Computed values

At the MACE-MPA-0 (machine-learned potential) level, GaZn3 (space group Immm) shows a cell volume per atom of 16.3 Å^3/atom. According to PBEsol, Pb4Pt (space group P4/nbm) (pressurized to 6 GPa) has a cell volume per atom of 24.5 Å^3/atom. Measurements on Pb4Pt (P4/nbm) at ambient pressure find a volume of 26.55 Å³/atom (diffraction).